DFT results

* Pt$_4$Ge (space group Cmmm): DFT-LDA average DOS within approximately ±0.4 eV of the Fermi level 0.590 states/eV per atom
* V2RhC (space group R3m): DFT (PBEsol) ΔE$_f$ -0.53 eV atom⁻¹
* Cd$_2$Ni$_3$Si (space group R$\bar{3}$m): PET-OMat-S (machine-learned potential) VRH shear modulus G 60.48 GPa, aggregate Young's modulus Y (VRH) 158.4 GPa, elastic constant C$_{11}$ 205.5 GPa, elastic constant C$_{12}$ 95.32 GPa, elastic constant C$_{13}$ 92.27 GPa, elastic constant C$_{33}$ 285.9 GPa
* Au$_3$BiSe$_4$ (space group C2/m): DFT (PBEsol) mean first-shell distance at the Au site 2.664 angstrom
* scheelite-type scandium vanadate, ε$_{biax}$ = +1.5% in the (001) plane, all other strains zero: r2SCAN meta-GGA static k value 25.1
* α-Bi2O3 (space group P21/c), at 15 GPa: DD-RSH-CAM calculated direct gap E$_g$,dir 3.355 eV [observed: Bi2O3 (β, tetragonal, P-421c) at ambient pressure: band gap = 2.58 eV]
* BaPt$_2$Cd (space group R$\bar{3}$m): PET-OMat-S (machine-learned potential) ΔE$_f$ -0.55 eV atom⁻¹
* silver tetrachloroaurate (AgAuCl$_4$) (space group C2/c), (001) plane strained biaxially by -1%: HSE06+D3(BJ) calculated direct gap E$_g$,dir 1.927 eV, energy relative to the unstrained structure 0.309 meV/atom, mean biaxial stress (tension positive) -0.200 GPa
* Ca2Pd3Si (space group R-3m), +2% biaxial strain in the (11-20) plane, other dimensions held: DFT (PBEsol) lowest Γ-point phonon frequency excluding acoustic modes (imaginary reported as negative) 82.69 cm⁻¹
* titanium (Ti) (space group Fddd): r2SCAN meta-GGA mean atomic volume 17.3 Å3/atom [observed: Ti (P63/mmc): volume = 17.66 Å³/atom (diffraction)]
* β-bismuth tetratitanate, +0.5% uniaxial strain parallel to [010]: r²SCAN+SOC calculated electronic band gap 2.53 eV [observed: unstrained Bi2Ti4O11 (monoclinic, C2/c): optical gap = 3.24 eV (powder, UV-Vis diffuse reflectance)]
* Ti$_3$Ni (space group P4/mmm): DFT (PBEsol) average DOS within approximately ±0.2 eV of the Fermi level 1.078 states/eV per atom, average electron speed at the Fermi level 2.477 10⁵ m/s
* HfAuSn (space group F$\bar{4}$3m): DFT (PBEsol) elastic constant C$_{44}$ 27.33 GPa, orientationally averaged unscreened plasma frequency 4.370 eV, product of resistivity and electron mean free path, averaged over directions 13.06 10⁻¹⁶ Ω m², isotropic Poisson ratio (VRH) 0.408, isotropic aggregate V$_P$ 3.508 km/s, polycrystalline transverse sound velocity 1.385 km/s
* ReRh3 (space group P63/mmc): optB88-vdW average DOS within approximately ±0.2 eV of the Fermi level 1.133 states/eV per atom
* Mg$_6$GeO$_8$ (space group Fm$\bar{3}$m): DFT (PBEsol) mean atomic volume 9.9 Å3/atom
* K$_2$Ca$_2$IBr$_5$ (space group P1): DFT (PBEsol) VRH shear modulus G 5.18 GPa, aggregate Young's modulus Y (VRH) 14.02 GPa, highest Γ-point phonon frequency of the simulation cell 214.2 cm⁻¹, ΔH$_{mix}$ relative to KCaBr$_3$ (R$\bar{3}$) and KCaI$_3$ (R$\bar{3}$) 2.895 meV/atom, isotropic Poisson ratio (VRH) 0.355, isotropic aggregate V$_P$ 2.718 km/s
* orthorhombic Hf₂MnPt₄V (space group Cmmm): r2SCAN meta-GGA lowest Γ-point phonon frequency excluding acoustic modes (imaginary reported as negative) 74.28 cm⁻¹
* V$_3$PdCu (space group I4mm): r2SCAN meta-GGA mean atomic volume 13.2 Å3/atom
* CdGa$_4$Sb$_4$Te (space group R3m): r²SCAN+D3(BJ)-ATM m$_h$* (harmonic average over directions) 0.068 m_0
* NaAgYInI$_6$ (space group R3), ε$_{biax}$ = +2% in the (0001) plane, all other strains zero: r2SCAN meta-GGA calculated direct gap E$_g$,dir 2.832 eV
* TiRu$_2$ (space group Fd$\bar{3}$m), keeping the TiCo$_2$ lattice: DFT (PBEsol) lowest Γ-point phonon frequency excluding acoustic modes (imaginary reported as negative) -135.4 cm⁻¹
* AlB$_2$N$_3$ (space group P3m1), (11$\bar{2}$0) plane strained biaxially by +2%: DFT-LDA energy relative to the unstrained structure 12.99 meV/atom, mean biaxial stress (tension positive) 13.88 GPa
* YHfNO2 (space group I212121): DFT (PBEsol) lowest Γ-point phonon frequency excluding acoustic modes (imaginary reported as negative) 11.20 cm⁻¹, one-third of the trace of the high-frequency dielectric tensor 5.936, polarization-averaged long-wavelength refractive index 2.436
* PbCdSn2Se4 (space group C2/m): HISS+SOC mean atomic volume 26.8 Å3/atom
* Ag$_2$AlAsS$_4$ (space group P1), (001) plane strained biaxially by +0.8%: HSE06 hybrid DFT calculated direct gap E$_g$,dir 2.145 eV
* ScSbSe (space group P4/nmm), +3% uniaxial strain along [001]: r2SCAN meta-GGA mean atomic volume 24.9 Å3/atom
* Y3ScO (space group Pm-3m): DFT (PBEsol) mean atomic volume 22.1 Å3/atom
* In$_6$PSb$_5$ (space group Pmm2): DFT (PBEsol) (remark: without LO-TO splitting) highest optical phonon frequency at Γ 293 cm⁻¹
* Cr$_2$MoVN$_4$ (space group P3m1): HSEsol+SOC mean atomic volume 8.3 Å3/atom
* Ta$_2$Mo$_2$CN$_3$ (space group Pmm2): r2SCAN meta-GGA average DOS within approximately ±0.2 eV of the Fermi level 0.345 states/eV per atom
* LaAu$_2$In$_2$ (space group I4/mmm): HSE06 hybrid DFT calculated electronic band gap 0.00 eV
* BaAu$_2$SiSe$_4$ (space group I222): DFT (PBEsol) (remark: doubtful) one-third of the trace of the high-frequency dielectric tensor 8.334, polarization-averaged long-wavelength refractive index 2.887